{"compound": "NaAgS", "space_group": "F-43m", "method": "PBEsol", "calculated Eg^dir [eV]": 0.241}
{"compound": "BiSBr", "space_group": "P21/m", "system": "-0.8% biaxial strain in the (100) plane", "method": "GW (G0W0@PBE)", "calculated Eg^dir [eV]": 2.720, "experimental value": "BiSBr (Pnma): smallest direct gap = 2.03 eV (film, photothermal deflection spectroscopy)"}
{"compound": "MgBe2Se3", "space_group": "Cc", "method": "RS-DDH", "calculated Eg^dir [eV]": 4.111}
{"compound": "Ga2AlB2P5", "space_group": "Cm", "method": "MS-PBEl", "calculated Eg^dir [eV]": 0.876}
{"compound": "Cd2ZnO3", "space_group": "Cc", "method": "GW (G0W0@HSE06)", "calculated Eg^dir [eV]": 1.324}
{"compound": "rocksaline MgMoN2", "system": "biaxial ε∥ = +1.6%, (11-20) plane", "method": "HSE03", "calculated Eg^dir [eV]": 2.122}
{"compound": "LuTaO4", "space_group": "P2/c", "system": "keeping the GaTaO4 lattice", "method": "PBEsol", "calculated Eg^dir [eV]": 4.088}
{"compound": "Cs2TiF6", "space_group": "P-3m1", "system": "on the lattice of Cs2HfF6", "method": "optB88-vdW", "calculated Eg^dir [eV]": 4.854}
{"compound": "Cd4ZnTe5", "space_group": "R3m", "method": "WC", "calculated Eg^dir [eV]": 0.755, "experimental value": "Cd4ZnTe5 (alloy, F-43m): band gap = 1.57 eV (300 K, optical transmission cut-on)"}
{"compound": "ordered Ca2NBr0.5I0.5", "space_group": "R-3m", "method": "r²SCANh", "calculated Eg^dir [eV]": 3.501}
{"compound": "SbS2", "space_group": "C2/m", "system": "biaxial ε∥ = -1%, (001) plane", "method": "r²SCAN+rVV10+SOC", "calculated Eg^dir [eV]": 0.846}
{"compound": "Li2NaTaS4", "space_group": "P-42m", "system": "biaxial ε∥ = +3%, (001) plane", "method": "HSE06", "calculated Eg^dir [eV]": 4.353}
{"compound": "SnNbAsO6", "space_group": "P312", "method": "r2SCAN", "calculated Eg^dir [eV]": 1.914}
{"compound": "Cu2SiTe3", "space_group": "Cmc2_1", "method": "MGGAC", "calculated Eg^dir [eV]": 1.067}
{"compound": "ZrPt2SSe5", "space_group": "Cm", "method": "rVV10", "calculated Eg^dir [eV]": 0.693}
{"compound": "Al5N2P3", "space_group": "R3m", "system": "-0.8% axial strain in the [11-20] direction", "method": "HSE06", "calculated Eg^dir [eV]": 0.510, "E_strain [meV/atom]": 0.480, "uniaxial stress (tension positive) [GPa]": -1.217}
{"compound": "SrAl2S4", "space_group": "I422", "method": "r2SCAN", "calculated Eg^dir [eV]": 4.429}
{"compound": "BeSe", "space_group": "P4/nmm", "system": "+1% axial strain in the [100] direction", "method": "HISS", "calculated Eg^dir [eV]": 3.892, "experimental value": "unstrained BeSe (zincblende, F-43m): smallest direct gap = 5.5 eV (direct gap at zone centre)"}
{"compound": "La3O4I", "space_group": "P4/mmm", "method": "AM05", "calculated Eg^dir [eV]": 3.004}
{"compound": "As2O3", "space_group": "R3m", "method": "HSE06+D3", "calculated Eg^dir [eV]": 4.535, "experimental value": "As2O3 (monoclinic, P21/c): band gap = 4.0 eV"}
{"compound": "RbSiH2", "space_group": "C2", "system": "biaxial ε∥ = +1%, (100) plane", "method": "HSE06", "calculated Eg^dir [eV]": 3.027}
{"compound": "HgSO4", "space_group": "Pmn2_1", "method": "rMGGAC", "calculated Eg^dir [eV]": 3.000}
{"compound": "zircon-type HfSiO4", "system": "applied [110]–[001] shear of +4.5%", "method": "HSE06", "calculated Eg^dir [eV]": 7.103}
{"compound": "K2B2ZrO6", "space_group": "R-3m", "method": "HSE06", "calculated Eg^dir [eV]": 5.350}